Calculated properties

We ran MS2 on Hf4C2SiSn in P-6m2 (remark: doubtful: it includes the strain energy of another functional's geometry) and found that its formation energy is -0.80 eV/atom.
When CdZnHg2Se3Te in Cm is calculated with PET-OMAD-S (machine-learned potential), the volume is 28.3 Å³/atom.
We ran r2SCAN meta-GGA on tetragonal CuInY₂ in P4/mmm (remark: doubtful) and found that its mean Fermi velocity is 3.844 10⁵ m/s.
When BaCrF6 in R-3m (at 8 GPa) is calculated with DFT-LDA, the magnetic moment is 0.25 μB/atom.
When cubic CoFeSiTa in F4̄3m is calculated with DFT-LDA, the density of states within about 0.2 eV of the Fermi level is 0.378 states/eV per atom, the mean Fermi velocity is 2.246 10⁵ m/s, the spin polarisation near the Fermi level is 47.98 % and the largest spin moment on one atom is 1.007 μB.
We ran r2SCAN+SOC on orthorhombic B₄Mo₃Ti in Pmm2 (in the TiNb₃B₄ lattice) and found that its density of states within about 0.2 eV of the Fermi level is 0.409 states/eV per atom.
We ran DFT-LDA on orthorhombic Mo₂Pb₃Sb in Fmm2 and found that its calculated band gap is 0.00 eV.
We ran r2SCAN+rVV10 on trigonal HfSeTe in P3m1 (+3.6% strain along [112̄0], no Poisson relaxation) and found that its density of states within about 0.2 eV of the Fermi level is 0.161 states/eV per atom.
We ran rVV10 on monoclinic ordered LiAlS₁.₅Se₀.₅ in C2 and found that its electron effective mass is 0.42 m_e.
When tetragonal Ag₄Br₅Na in I4/mmm is calculated with MACE-MPA-0 (machine-learned potential), the volume is 25.5 Å³/atom.
We ran optB88-vdW on Fe2CoPt6Ni3 in C2/m and found that its magnetic moment is 1.05 μB/atom.
We ran r2SCAN meta-GGA on rhombohedral Mg₂O₆SrTe in R3̄ (remark: without LO-TO splitting) and found that its highest zone-center phonon is 749 cm-1.
We ran r2SCAN meta-GGA on SrMgGa4 in P6/mmm and found that its formation energy is -0.36 eV/atom.
We ran rVV10 on TaWS2Se2 in P3m1 (+3% biaxial strain in the (0001) plane, other dimensions held) and found that its density of states within about 0.2 eV of the Fermi level is 0.490 states/eV per atom, its energy relative to the unstrained cell is 25.07 meV/atom and its mean in-plane stress, positive in tension is 6.108 GPa.
We ran r2SCAN+SOC on tetragonal MgMo₂Rh₃ in P4/mmm and found that its formation energy is -0.27 eV/atom.
We ran r2SCAN meta-GGA on hexagonal silver copper sulfide (AgCuS) in P6₃/mmc and found that its calculated band gap is 0.00 eV. Experiment gives AgCuS (room-temperature orthorhombic (beta), Cmc21) a band gap of 0.9 eV (optical diffuse reflectance).
When orthorhombic AlMgSc in Imma is calculated with r2SCAN meta-GGA, the density is 2.622 g/cm³, the mean distance to the nearest neighbour is 2.924 Å, the lattice constant a is 5.528 Å, the lattice constant b is 5.610 Å, the lattice constant c is 7.861 Å and the mean distance from the Sc site to its 16 nearest neighbours is 3.300 Å.
We ran PET-OMAD-S (machine-learned potential) on tetragonal MgSSe₂Zn₂ in I4̄m2 ((100) biaxial strain, ε = +1%) and found that its mean lattice thermal conductivity at 300 K is 11.67 W/(m K), its lattice thermal conductivity across the c axis at 300 K is 13.43 W/(m K) and its mean lattice thermal conductivity at 300 K with a single isotope of each element is 12.16 W/(m K).
When AgAuSe in P21/m is calculated with PET-OMat-S+D3(BJ) (machine-learned potential) (remark: doubtful: it relaxed to a cell whose proportions differ from the given one's by over 8%), the volume is 23.2 Å³/atom.
When YTlSe2 in P63/mmc is calculated with MN15-L, the electron effective mass is 0.45 m_e.
When Mg2VI6 in P-31m is calculated with r2SCAN+D3(BJ)+SOC, the calculated band gap is 2.29 eV.
When Sc2AuCuGe2 in P3m1 is calculated with GGA-PBEsol, the bulk modulus is 114 GPa.
When cubic CdPd₃ in Pm3̄m is calculated with rev-vdW-DF2, the volume is 16.1 Å³/atom.
We ran r2SCAN meta-GGA on AlGa2NAs2 in Imm2 and found that its density is 5.067 g/cm³, its mean distance to the nearest neighbour is 2.216 Å, its lattice constant a is 3.703 Å, its lattice constant b is 3.777 Å, its lattice constant c is 15.48 Å and its mean distance from the Al site to its 2 nearest neighbours is 2.018 Å.
When FrInSe2 in R-3m is calculated with HISS, the elastic constant C13 is 24.43 GPa, the elastic constant C33 is 81.55 GPa, the elastic constant C44 is 19.62 GPa, the Poisson's ratio (Hill average) is 0.311, the longitudinal speed of sound in a polycrystal is 3.134 km/s and the transverse speed of sound in a polycrystal is 1.640 km/s.
We ran HSE06 hybrid DFT on tetragonal AlCoGe in P4/nmm ((110) biaxial strain, ε = +2%) and found that its calculated band gap is 0.00 eV.
When tetragonal Al₂Fe₂InMn in I4/mmm is calculated with DFT-LDA, the density of states within about 0.4 eV of the Fermi level is 1.070 states/eV per atom, the spin polarisation near the Fermi level is -44.62 % and the largest spin moment on one atom is 2.397 μB.
When 1T-HfSe2 in P-3m1 (+1.5% biaxial strain in the (0001) plane) is calculated with PET-OMat-S+D3(BJ) (machine-learned potential), the volume is 24.8 Å³/atom.
When tetragonal barium tritelluride (BaTe₃) in P4̄2₁m is calculated with GGA-PBEsol (remark: doubtful), the static dielectric constant is 52.2.
We ran r2SCAN meta-GGA on hexagonal C₂GaNiW₄ in P6̄m2 (in the V₄NiGaC₂ lattice) and found that its mean distance to the nearest neighbour is 2.178 Å and its mean distance from the W site to its 3 nearest neighbours is 2.056 Å.
We ran DFT-LDA on Zr2As in P4/nmm and found that its density of states within about 0.4 eV of the Fermi level is 0.618 states/eV per atom.
We ran SCAN on Mo6IrPt in P4/mmm and found that its density of states within about 0.2 eV of the Fermi level is 0.835 states/eV per atom.